Formula  Space group  System  Functional  Remark  Result  lab value
cubic Ba2AlTaO6  Fm-3m  fixed Sr2AlTaO6 cell  PBEsol  -  lowest q = 0 optical phonon frequency ν_opt (minus sign if imaginary) 150.6 cm^-1; average high-frequency dielectric constant 4.750; orientationally averaged refractive index in the long-wavelength limit 2.180; optical birefringence (extraordinary minus ordinary) 0.000  -
ZnTe  -  uniaxial ε_[110] = +2.4%, ε⊥ = 0  HSE06  -  theoretical Eg^dir 2.045 eV  unstrained ZnTe (cubic, F-43m): band gap 2.26 eV (300 K)
rhombohedral Ge2STe  R-3m  -  HSE06  -  theoretical Eg^dir 0.504 eV  -
tetragonal Ca2CdZnTe4  I-4  -  r²SCAN+D4  -  V/N 37 Å³/atom  -
orthorhombic MnPt5  Cmmm  -  WC  -  magnetic moment per atom 0.8 μB per atom  -
Au2WS4  I-42m  on the lattice of Ag2WS4  DD-r²SCANH  -  theoretical energy gap 1.7 eV  -
ScIn3AlN5  R3m  -  r²SCAN+D3(BJ)  -  lowest q = 0 optical phonon frequency ν_opt (minus sign if imaginary) 54.76 cm^-1  -
CuAgBi  P63mc  -  HSE06  -  theoretical energy gap 0.0 eV  -
rhombohedral Hg2Zn3S5  R3m  -  LDA  -  theoretical energy gap 0.7 eV  -
GeO2  P1  -  PBEsol  -  theoretical Eg^dir 3.735 eV  GeO2 (rutile, P42/mnm): band gap 4.68 eV
trigonal TiVRuC  P-3m1  -  PBEsol  -  V/N 12 Å³/atom  -
trigonal CdZn2Se3  P3m1  -  PBEsol  without LO-TO splitting  highest-frequency Γ mode without LO–TO splitting 226 cm^-1  -
orthorhombic TiMo2  Fmmm  -  PBEsol  -  electronic DOS in a window of about ±0.2 eV centered on the Fermi energy 1.023 states/eV per atom; mean Fermi speed 4.684 10⁵ m/s; GH 82.56 GPa; E_VRH 219.4 GPa; Hill-averaged Poisson ratio 0.329; isotropic aggregate VP 6.126 km/s  -
Y6Zn2Al3In  I4mm  -  PET-OMat-S (machine-learned potential)  -  V/N 24 Å³/atom  -
cubic Ag2Sb  Fm-3m  fixed Rh2Sb cell  HSE06  -  electronic DOS in a window of about ±0.2 eV centered on the Fermi energy 0.244 states/eV per atom; mean Fermi speed 13.92 10⁵ m/s  -
CaF2-type NiSi2  -  -  LDA  -  electronic DOS in a window of about ±0.2 eV centered on the Fermi energy 0.295 states/eV per atom; mean Fermi speed 6.786 10⁵ m/s  -
trigonal In2Ga2PAs3  P3m1  uniaxial ε_[0001] = +3.6%, ε⊥ = 0  PET-OMAD-S (machine-learned potential)  without LO-TO splitting  highest-frequency Γ mode without LO–TO splitting 293 cm^-1  -
tetragonal HgZnC4N4S4  I-4  -  vdW-DF3-opt1  doubtful: it relaxed to a cell whose proportions differ from the given one's by over 8%  V/N 18 Å³/atom  volume 19.51 Å³/atom (293 K, diffraction)
rock-salt GaN  -  under uniaxial strain of +2% in the [001] direction  PET-OMAD-S (machine-learned potential)  -  V/N 9 Å³/atom  unstrained GaN (P63mc): volume 11.52 Å³/atom (diffraction)
Ta4Nb5  P-3m1  -  r²SCAN  -  V/N 18 Å³/atom  -
MgCdZnS3  Cm  -  DD-r²SCANH  -  theoretical Eg^dir 3.850 eV  -
trigonal CsRb2I3  P-3m1  -  PET-MAD-S 1.6 (machine-learned potential)  -  GH 5.84 GPa; E_VRH 14.54 GPa; C11 16.85 GPa; C12 4.20 GPa; C13 7.31 GPa; C33 14.29 GPa  -
In5GaP4Sb2  C222  -  MACE-MPA-0 (machine-learned potential)  -  Debye temperature from elastic constants 235.2 K  -
monoclinic GaBrI2  C2/m  P = 4.5 GPa  HISS+SOC  -  theoretical energy gap 3.2 eV  -
rhombohedral BaRhAu2  R-3m  -  PBEsol  -  heat of formation -0.3 eV per atom  -
monoclinic SiC  C2/m  under uniaxial strain of -2.4% in the [100] direction  r²SCAN  -  V/N 11 Å³/atom  unstrained SiC (R3m): volume 10.35 Å³/atom (diffraction)
rhombohedral NaRhSe2  R3m  -  PBEsol  -  electron band mass 0.25 m0  -
HfSnSSe3  P3m1  at 4 GPa  GLLB-SC  -  theoretical energy gap 0.7 eV  -
tetragonal Cu3Ag  I4/mmm  -  PBEsol  -  V/N 13 Å³/atom  -
Ti2TaS5Se  P3m1  at 6 GPa  r²SCAN+rVV10  -  electronic DOS in a window of about ±0.2 eV centered on the Fermi energy 0.298 states/eV per atom  -
stannite-type Cu2ZnGeSe4  -  -  HSE06  -  theoretical energy gap 0.8 eV  Cu2ZnGeSe4 (tetragonal): band gap 1.63 eV
monoclinic Sr2PdTeO6  C2/m  -  PBEsol  -  heat of formation -1.9 eV per atom  -